DFT results

When Pt/Pd/Rh(111) under −1.2% strain at 150 °C is calculated with our DFT code (PBE), the εd − EF is -2.48 eV, the lowest swap energy with the first subsurface layer is 0.07 eV, the atop M–CO stretch frequency is 484 cm-1, the desorption temperature is 416 K and the degree of surface coverage by CO is 0.29 ML.

In the lab, Li2SO4 (P21/c) shows a formation enthalpy of -343.33 kcal/mol, or -2.1269 eV/atom (β). We ran r2SCAN meta-GGA on beta-Li2SO4 [P21/c] and found that its E_form is -2.0 eV atom⁻¹.

When ZrCu₂Si₂ (zirconium copper silicide) [I4/mmm] is calculated with r2SCAN meta-GGA, the magnetic moment per atom is 0.0 μ_B/atom.

When Ca–P in 8 nm of Al2Ga20In14N36 is calculated with VASP (PBE+U), the trap energy ET − EV is 0.8188 eV, the electron-capture barrier energy is 0.397 eV, the log₁₀ of the SRH-limited carrier lifetime is -4.74 s and the log₁₀ IQE at 10 A/cm² is 1.91 %.

When the (110) surface of Heusler Rh2CuSn [Fm-3m] is calculated with RPBE (remark: on (110), nearest to Rh), the RPBE energy of CH₄ fragments coadsorbed on neighboring sites is 0.52 eV.

When intermetallic Ti₂Rh [I4/mmm] is calculated with r2SCAN meta-GGA, the average volume per atom is 15 A^3/atom.

We ran our DFT code (PBE, 216 sites) on the neutral VV center in 3C-SiC with Ge at the side site under (+0.8, −0.6, 0)% strain and found that its ZFS parameter D is 963.3 MHz, its isotropic hyperfine coupling of ¹³C at C1 is 66.9 MHz and its carbon-13 dipolar hyperfine constant b at the C1 site is 21.6 MHz.

We ran Quantum ESPRESSO (ultrasoft) on Co₃ sandwiched between the Ru substrate and the Cu₂ overlayer and found that its work function Φ is 4.65 eV and its ideal work of separation of the cap layer is 3.77 J/m2.

When H–Ge₂Si₃–CH3 (ns = 1.2×10¹³ cm⁻²) is calculated with VASP (PBE, rigid bands), the Stark-induced change in the band gap is 150 meV and the capacitance equivalent thickness is 1.78 nm.

We ran r2SCAN meta-GGA on L12 InPt₃ and found that its magnetic moment per atom is 0.0 μ_B/atom.

We ran r2SCAN meta-GGA on intermetallic ZrGa₂ [I4/mmm] and found that its magnetic moment per atom is 0.0 μ_B/atom.

We ran r2SCAN+D3 on Br₃Cl₃La₂ [P6̄] and found that its average volume per atom is 29 A^3/atom.

When CuKrI [P4/nmm] is calculated with r2SCAN+rVV10, the frequency of the lowest Γ-point optical mode is -25 cm-1 and the frequency of the highest optical mode at the Γ point (LO–TO splitting included) is 165 cm-1.

When MnCl₂ (manganese chloride) [P3̄m1] is calculated with r2SCAN+U (remark: the magnetic order is undecided), the magnetic moment per atom is 1.7 μ_B/atom.

When NaTaTe₂ (sodium tantalum telluride) [Cm] is calculated with r2SCAN+rVV10, the density is 7.38 g/cm3, the energy above the lowest-energy combination of other phases is 60 meV atom⁻¹ and the atomisation energy per atom is 4.23 eV atom⁻¹.

We ran DFT (PBEsol) on NbN/AlN (6 ML)/GaN at −0.5% strain with In in channel plane 4 (remark: planes in order from the GaN) and found that its minimum intralayer buckling δ_min of the nitride planes is 0.57 Å and its 2D electron gas depth is 7.77 Å.

We ran VASP (PBEsol with hybrid band edges) on cubic BN, doped with 10^17.1 cm⁻³ C, grown at 1000 °C with anion share 0.1 and found that its acceptor depth is 1.24 eV.

Experiment gives AgI (P6mm) a volume of 34.45 Å³/atom (diffraction). We ran r2SCAN+rVV10 on AgI [Fm-3m] and found that its average volume per atom is 28 A^3/atom.

Experimentally, GaLiO2 (Pna21) has a band gap of 5.6 eV (powder, optical band gap). We ran HSE06 hybrid DFT on alpha-GaLiO₂ and found that its calculated band gap is 5.9 eV.

When BaSbO2Cl [Cmcm] is calculated with HSE06 hybrid DFT, the calculated minimum direct band gap is 4.04 eV.

We ran HSE06 hybrid DFT on NeWS2 [P-6m2] and found that its calculated band gap is 2.3 eV.

When Cs₃ScV₂O₈ (cesium scandium vanadium oxide) [P3̄m1] is calculated with r2SCAN meta-GGA, the magnetic moment per atom is 0.0 μ_B/atom.

When AsNa₃S₄ [P4̄2₁c] (ion: Na, by: vacancy, directions: 3) is calculated with r2SCAN (on a learned potential's structures, which DFT didn't relax again where its forces were small, with any size correction from that potential's own relaxations), the 3D Na vacancy migration barrier is 0.11 eV.

When Ba₂NiP (barium nickel phosphide) [Amm2] is calculated with r2SCAN meta-GGA, the density is 5.47 g/cm3, the energy above the lowest-energy combination of other phases is 120 meV atom⁻¹, the atomisation energy per atom is 3.69 eV atom⁻¹ and the D(EF) is 0.60 per eV per atom.